First-principles data

PBEsol run on In2GaPAs2 (P3m1, #156) finished: volume = 25.4 Å³/atom
PET-OMat-S (machine-learned potential) run on InMnNi2 (Fm-3m, #225) finished: volume = 13.8 Å³/atom [measured: volume 13.96 Å³/atom (diffraction)]
WC run on Ga2AlN3 (Cmc21, #36), under uniaxial strain of +1.2% in the [010] direction finished: volume = 11.3 Å³/atom
PBEsol run on ordered GeSe0.5Te0.5 (R-3m, #166) finished: volume = 23.6 Å³/atom
rigid-ion Morse (force field) run on ilmenite-type calcium tin oxide, external pressure of 9 GPa finished: volume = 12.6 Å³/atom [measured: CaSnO3 (R-3) at ambient pressure: volume 13.29 Å³/atom (diffraction)]
LDA run on CoAg2Cu (R3m), -2% uniaxial strain along [0001] finished: volume = 13.4 Å³/atom
r2SCAN run on gamma-germanium(IV) nitride (Fd-3m, #227) finished: volume = 9.9 Å³/atom
rev-vdW-DF2 run on Nb3MoSe8 (Pmm2), -3% biaxial strain in the (010) plane finished: volume = 20.7 Å³/atom
MACE-MPA-0 (machine-learned potential) run on Sn2CoMnO6 (R3, #146), -1.2% equibiaxial strain in (0001) finished: volume = 12.1 Å³/atom
r2SCAN run on ordered ZnS0.5Te0.5 (R3m, #160), under uniaxial strain of +0.75% in the [0001] direction finished: volume = 23.8 Å³/atom
PBEsol run on ordered In0.75Al0.25As0.25Sb0.75 (R3m, #160) finished: volume = 25.1 Å³/atom
PBEsol run on Co7Hf4Ge6 (Im-3m, #229), external pressure of 7.5 GPa finished: volume = 13.2 Å³/atom
PBEsol run on In3P2As (Imm2, #44) finished: volume = 26.3 Å³/atom
LDA run on BaCa2Sb2 (P-3m1) finished: volume = 36.6 Å³/atom
MACE-MPA-0 (machine-learned potential) run on Sn3Ag2Au3Pt4 (P-3m1, #164) finished: volume = 18.5 Å³/atom
PBE run on NbN (niobium mononitride) (I41md, #109) finished: volume = 10.9 Å³/atom [measured: NbN (Fm-3m): volume 10.47 Å³/atom (diffraction)]
SevenNet-l3i5 (machine-learned potential) run on alpha-quartz silicon dioxide, under uniaxial strain of -2% in the [0001] direction finished: volume = 13.2 Å³/atom [measured: unstrained SiO2 (P3221): volume 12.54 Å³/atom (diffraction)]
MACE-MPA-0 (machine-learned potential) run on AlY3O6 (Cm, #8) finished: volume = 14.9 Å³/atom
PBEsol run on ordered Sc0.5Ga0.5N (P4/mmm, #123), under uniaxial strain of +1.6% in the [110] direction finished: volume = 10.6 Å³/atom
PET-MAD-S 1.6 (machine-learned potential) run on In3Ga5N4As4 (P3m1), -1.5% uniaxial strain along [1-100] finished: volume = 18.2 Å³/atom
WC run on Nb2O5 (niobia) (Cmmm, #65) finished: volume = 13.8 Å³/atom [measured: Nb2O5 (C2/c): volume 11.91 Å³/atom (diffraction)]
PBEsol run on In2Sc5N7 (Immm, #71) finished: volume = 11.6 Å³/atom
EAM (force field) run on AuAg7 (Pmm2) finished: volume = 17.1 Å³/atom
r2SCAN run on PbGe (I-4m2) finished: volume = 25.6 Å³/atom
PBE+D3(BJ) run on Mo3ZrS8 (Pmm2, #25), +2.4% equibiaxial strain in (010) finished: volume = 18.8 Å³/atom
PBE run on CsCl-type AgSc finished: volume = 20.3 Å³/atom [measured: volume 19.86 Å³/atom (diffraction)]
PET-MAD-S 1.6 (machine-learned potential) run on NbTaCN (P-6m2, #187), +1% equibiaxial strain in (0001) finished: volume = 11.4 Å³/atom
PBE+D3(BJ) run on AlAuTeSe (Pmm2, #25), external pressure of 4 GPa finished: volume = 21.7 Å³/atom
PBE run on Cd2MgSe3 (P3m1) finished: volume = 28.6 Å³/atom
PET-OMat-S (machine-learned potential) run on Ruddlesden-Popper MnSr2O4, under uniaxial strain of +1% in the [110] direction finished: volume = 13.5 Å³/atom [measured: unstrained MnSr2O4 (I4/mmm): volume 12.80 Å³/atom (diffraction)]
GFN1-xTB (tight binding) run on PdNi7Si8 (Pm), +1% biaxial strain in the (010) plane (remark: doubtful: it relaxed to a cell whose proportions differ from the given one's by over 8%) finished: volume = 14.3 Å³/atom
MACE-MPA-0 (machine-learned potential) run on hcp manganese metal (P63/mmc, #194) finished: volume = 11.0 Å³/atom [measured: Mn (I-43m): volume 12.21 Å³/atom (298 K, diffraction)]